compound  symmetry  case  method  remark  result  expt.
C14 Laves phase NbFe2  P63/mmc  +2% biaxial strain in the (0001) plane, other dimensions held  RPBE  -  magnetic moment per atom 1.07 μB/atom  -
Li8SnO6  No. 185  -  rigid-ion Morse (force field)  -  polycrystalline shear modulus in the Voigt-Reuss-Hill approximation 21.32 GPa; Hill Young's modulus EH 59.79 GPa; stiffness matrix element C11 125.2 GPa; stiffness matrix element C12 100.7 GPa; stiffness matrix element C13 75.90 GPa; stiffness matrix element C33 165.2 GPa  -
TiTaGe2  No. 38  -  r2SCAN+rVV10  -  calculated band gap 0.00 eV  -
PbVGe2  No. 156  on the lattice of PbSiGe2  r²SCAN  doubtful  magnetic moment per atom 0.17 μB/atom  -
2H-SnS2  P-3m1  -  PBE+D3(BJ)  -  formation energy from the elements -0.56 eV atom⁻¹  formation enthalpy -150 kJ/mol (298 K, thermochemical tables)
AuCu5Sn6  C2/m  +1.5% uniaxial strain along [100], other dimensions held  GGA-PBEsol  -  N(E) within ~0.4 eV of EF 0.346 states/eV per atom; strain energy 1.626 meV atom⁻¹; uniaxial stress (+ tensile, − compressive) 1.985 GPa  -
CoNi3GeSi3  Pm  -  GGA-PBE  -  average Ni-site bond length (10 nearest neighbors) 2.519 Å  -
In8TeS3Se4  No. 156  -2% uniaxial strain along [1-100]  PBE+D3(BJ)  -  strain energy 2.036 meV atom⁻¹; uniaxial stress (+ tensile, − compressive) -1.104 GPa  -